According to r²SCAN, Ti6BeSb2 (P-62m) has a volume of 17.3 Å³/atom.
According to r²SCAN, orthorhombic Zn8Mg3Ca3 (Immm) has a volume of 20.1 Å³/atom.
According to r²SCAN, trigonal NbMgTeO6 (P-31c) has a volume of 11.9 Å³/atom.
According to r²SCAN+rVV10, triclinic C12H17N3O2S (P-1) has a volume of 9.1 Å³/atom.
According to r²SCAN, Fe6PdPt5 (Immm) has a volume of 13.9 Å³/atom.
At the r²SCAN level, YNiP (P-6m2) shows a volume of 16.9 Å³/atom.
According to r²SCAN, orthorhombic Yb2BaLi4As4 (Immm) has a volume of 21.1 Å³/atom.
At the r²SCAN level, monoclinic Cu3SrSb2 (C2/m) shows a volume of 21.1 Å³/atom.
At the r²SCAN+rVV10 level, monoclinic Sn4HgBr8 (C2/m) shows a volume of 34.3 Å³/atom.
According to r²SCAN, orthorhombic PdNi5Co2 (Pbam) has a volume of 11.3 Å³/atom.
According to r²SCAN, monoclinic In2Au2Ag7 (C2/m) has a volume of 19.0 Å³/atom.
At the r²SCAN level, triclinic Nb3CrSe6 (P1) shows a volume of 21.0 Å³/atom.
According to r²SCAN+U, Ca2MnIrO6 (C2/m) has a volume of 11.2 Å³/atom.
At the r²SCAN level, orthorhombic Mo5Hf (Cmmm) shows a volume of 16.4 Å³/atom.
According to r²SCAN, monoclinic Zn2CdCs2O4 (C2/m) has a volume of 17.4 Å³/atom.
At the r²SCAN level, V6Au2CN (P4/mmm) shows a volume of 12.8 Å³/atom.
At the r²SCAN level, orthorhombic IrRu2Fe (Pnma) shows a volume of 13.3 Å³/atom.
At the r²SCAN+U level, triclinic Co3Cu5Sr4Ba4O24 (P1) shows a volume of 11.8 Å³/atom.
At the r²SCAN+rVV10 level, monoclinic RhPd2Se6 (C2/m) shows a volume of 21.4 Å³/atom.
At the r²SCAN level, MnPd3Ga2 (P2/m) shows a volume of 14.6 Å³/atom.
At the r²SCAN+rVV10 level, monoclinic Hg2RbCsCl6 (C2/c) shows a volume of 38.0 Å³/atom.
At the r²SCAN level, monoclinic PaCs3F8 (C2/c) shows a volume of 22.4 Å³/atom.
At the r²SCAN+rVV10 level, cubic GaBa3O (Pm-3m) shows a volume of 31.5 Å³/atom.
According to r²SCAN, YAgPb (P-62m) has a volume of 24.6 Å³/atom.
At the r²SCAN+U level, AgCu3Ni4O12 (Im-3) shows a volume of 9.3 Å³/atom.
According to r²SCAN, orthorhombic Ru5NbTi6 (Immm) has a volume of 14.8 Å³/atom.
According to r²SCAN+rVV10, monoclinic C10H14N2O6 (C2) has a volume of 8.3 Å³/atom. When it is measured, the volume is 9.14 Å³/atom (163 K, diffraction).
At the r²SCAN+rVV10 level, monoclinic Zr2La5S12 (C2/m) shows a volume of 26.4 Å³/atom.
At the r²SCAN level, rhombohedral UPa2O7 (R-3m) shows a volume of 13.6 Å³/atom.
At the r²SCAN+rVV10 level, orthorhombic CuYSrTeS2 (Cmcm) shows a volume of 25.4 Å³/atom.
According to r²SCAN, orthorhombic RhYGe (Cmcm) has a volume of 18.7 Å³/atom.
According to r²SCAN, ScZr2Cu2 (P4/mbm) has a volume of 18.7 Å³/atom.